Formula; Symmetry; System; Functional; Remark; Result; lab value
monoclinic HfWO₅; Pm; neutral vacancy on the O sublattice (site 3 of 5), supercell of 28 atoms; PW91; -; density of states within about 0.4 eV of the Fermi level 0.169 states/eV per atom; -
Mg2Ni; I4/mcm; (101) surface, 4.0 Å film; MACE-MPA-0 (machine-learned potential); -; surface energy 0.96 J/m2; -
trigonal YScAlN₃ (112̄0) surface; P3m1; d_slab = 6.4 Å; DFT (PBEsol); -; ionization potential 3.41 eV; -
monoclinic W₂Re₂S₇Se; Pm; -; PBE+D3(BJ); -; density of states within about 0.4 eV of the Fermi level 0.390 states/eV per atom; -
rhombohedral GaF₃; R3̄c; -; hybrid DFT (HSE06); -; "calculated widest gap near the Fermi level 7.738 eV; calculated gap between filled and empty levels 7.738 eV"; band gap = 9.6 eV (rhombohedral)
hexagonal WAl₅; P6₃22; -; optB88-vdW; -; density of states within about 0.4 eV of the Fermi level 0.181 states/eV per atom; -
δ-GaSe; -; two-dimensional crystal, 2-layer slab; HSE06@PBE; -; ionization potential 5.87 eV; GaSe (P-6m2): ionisation energy = 5.4 eV (ultraviolet photoemission in ultrahigh vacuum)
tetragonal CSi₃; P4̄m2; -; GFN1-xTB (tight binding); -; density of states within about 0.4 eV of the Fermi level 0.111 states/eV per atom; -
cubic Ag; Fm3̄m; substitutional Au, substitution level 1/27; DFT (PBEsol); -; substitution energy -0.19 eV; -
hexagonal BaFe₂Al₉; P6/mmm; neutral vacancy on the Al sublattice (2-fold site), 24-atom cell, chemical potentials of the pure elements; PET-OMat-S (machine-learned potential); -; formation energy 2.48 eV; -
BaSrCuO2Br; R3m; (11-20) surface, 4.1 Å film; DFT-LDA; -; ionization potential 3.32 eV; -
MoTe4Br; P-1; sheet, 1 layer; rVV10; -; cleavage energy 0.38 J/m2; -
orthorhombic ZrNb₂CN₂; Immm; -; DFT (PBEsol); -; elastic Debye temperature 655.9 K; -
orthorhombic W₂MoSi₆; C222; -; PET-MAD-S 1.6 (machine-learned potential); -; formation energy -0.30 eV/atom; -
zinc-blende ZnS; -; -; r2SCAN+D4; doubtful: it includes the strain energy of another functional's geometry; formation energy -1.03 eV/atom; formation enthalpy = -206.1 kJ/mol, or -1.068 eV/atom
ZrNi4Zn; F-43m; Ti substituting for Zr, 1 in 4; DFT (PBEsol); -; substitution energy 0.68 eV; -